Cu [#225], pair of boron and oxygen interstitials, 108-site supercell, 4.26 Å apart, sharing no host neighbours, B beside 6 Cu, O beside 6 Cu; r2SCAN meta-GGA (remark: not checked against measurements; the lone B has another site of nearly the same energy; may not be converged with the k-mesh); binding energy (positive for attraction) 0.045 eV
reaction BClI₂(g) + e⁻ → BClI⁺(g) + I⁻(g) + e⁻; B2GP-PLYP-D3(BJ)//ωB97X-D3(BJ) (remark: not checked against measurements); thermodynamic threshold (T = 0 K) 7.41 eV
reaction Co(iPr-amd)2* → Co(iPr-amd)* + iPr-amd* on Al/Co-terminated CoAl(110), iPr-amd: N,N'-diisopropylacetamidinate; harmonic transition-state theory on r²SCAN+rVV10//rev-vdW-DF2 (remark: the same calculation in rev-vdW-DF2 missed its lab check on barriers; the energy of spin polarization is rev-vdW-DF2's; the program warned about an electronic state; the saddle has no imaginary mode on a rigid slab; may be off by tenths of an eV, from the treatment of spin; may be bound too weakly, as this method favours another spin; may be too high, as its change with spin is borrowed; DFT didn't follow the whole path; the slab's lower magnetic state isn't used); lg(k_fwd/s⁻¹) at 200 °C 7.4; lg(k_fwd/s⁻¹) at 300 °C 7.9; lg(k_fwd/s⁻¹) at 400 °C 8.2; log10(k_rev/s⁻¹) at 300 °C, per site at unit coverages -3.9
gas-phase dissociative ionization e⁻ + SnH(NMe2) → SnH + NMe2⁺ + 2 e⁻; B2GP-PLYP-D3(BJ)//ωB97X-D3(BJ) (remark: not checked against measurements; a ground state's spin is unsure; the ion is taken intact, though it has a lower isomer); thermodynamic threshold (T = 0 K) 11.60 eV
hcp Hf; DFT (PBEsol); lattice parameter along the a axis 3.159 Å; c-axis lattice parameter 5.000 Å [observed: a = 3.195, c = 5.051 Å]
monolayer MoS₂ + 1.4 H/nm² adsorbed, 1.40 nm² cell; r²SCAN+rVV10; modification-induced vacuum level shift, measured against the potential deep inside the slab -0.33 eV
isolated Ru adatom on Mo(110) with 25% Cr in the top layer; transition-state theory on PBEsol (remark: not checked against measurements; the added element's arrangement is assumed; the prefactor is assumed, and may be tenfold off); exchange frequency per pathway with a surface atom at 25 °C 2.6e-16 s⁻¹; exchange frequency per pathway with a surface atom at 100 °C 1.1e-10 s⁻¹; exchange frequency per pathway with a surface atom at 250 °C 0.00026 s⁻¹; exchange frequency per pathway with a surface atom at 400 °C 0.91 s⁻¹
a-InGaZnO₄ obtained at a quenching rate of 270 K ps⁻¹, In atom (bonded to 5 O; to 6 O without the defect; 3.53 Å from the defect) at interstitial H (charge -1; as a hydroxyl; nearest metals Zn at 2.6 Å, Zn at 2.7 Å, Zn at 2.8 Å, In at 2.9 Å and In at 3.3 Å); r2SCAN meta-GGA (remark: such values missed their lab check, which had only other elements; a learned potential made the glass; metals trap two of the electrons, and in HSE06 such forms are almost never as stable as charge +1; includes a lasting rearrangement of the glass); ¹¹⁵In nuclear quadrupole coupling constant (C_Q) -309 MHz; electric-field-gradient (EFG) asymmetry η 0.22